DFT results

| compound | space group | case | functional | remark | result | measured |
|---|---|---|---|---|---|---|
| Nb₂ZrC₂ | No. 15 | (131) slab | PBEsol | - | surface energy σ 2.22 J m⁻² | - |
| MnB2 | P6/mmm | - | PBEsol | - | bulk elastic modulus 260 GPa | bulk modulus 169.9 GPa (powder, X-ray diffraction in a diamond anvil cell) |
| CaB₂C₄ | No. 38 | (100) slab | r2SCAN | may be polar | surface energy σ 1.42 J m⁻² | - |
| Mn₃W₂Si | No. 194 | - | r2SCAN with spin-orbit coupling in second variation | - | r2SCAN m_orb at the site with the largest local moment 0.024 Bohr magnetons | - |